DFT results

hexagonal K4Na2PBi (space group P-6m2); PBEsol; lowest optical phonon frequency at Γ (imaginary shown as negative): 48.17 cm^-1
tetragonal TiV5Cr2 (space group I4/mmm); r²SCAN; average volume per atom: 13 Å³ per atom
monoclinic Sc3SbTe2 (space group C2/m), C2/m-type ordering; PET-OMat-S (machine-learned potential); average volume per atom: 26 Å³ per atom
rhombohedral SrSiF6 (space group R-3); LDA; electron effective mass m*: 0.52 m₀
trigonal ordered Zr0.5Ti0.5N (space group P3m1); r²SCAN; formation energy from the elements: -1.9 eV atom⁻¹
monoclinic K3BBi2 (space group C2/c); PET-MAD-S 1.6 (machine-learned potential); shear modulus (VRH average): 6.59 GPa; polycrystalline Young's modulus (Hill): 16.94 GPa; Poisson's ratio (Hill): 0.284; speed of sound (longitudinal, polycrystalline): 2.372 km s⁻¹; vt (polycrystal): 1.302 km s⁻¹; θD^el: 127.6 K
orthorhombic Mo4Ir2PtAg (space group Pmm2); SevenNet-0 (machine-learned potential); formation energy from the elements: -0.2 eV atom⁻¹
rhombohedral SrB2PbO6 (space group R-3), -1.5% isotropic strain within the (0001) plane; r2SCANh; calculated energy band gap: 3.6 eV
orthorhombic La6In2GaGe (space group F222); SevenNet-0 (machine-learned potential); average volume per atom: 31 Å³ per atom
triclinic In3Ga3N3PAs2 (space group P1), at 1.5 gigapascals; PBEsol; density of states within about 0.4 eV of the Fermi energy: 0.185 states/eV per atom
MgAg2SnTe3Se (space group Cm); r²SCAN; relative energy vs. the Cm ordering with 50% heteroatomic pairs: 0.024 meV per atom
rhombohedral C4H6N4O4 (space group R-3); r2SCAN+D4; average volume per atom: 9 Å³ per atom; vs lab value: volume 9.41 Å³/atom (293 K, diffraction)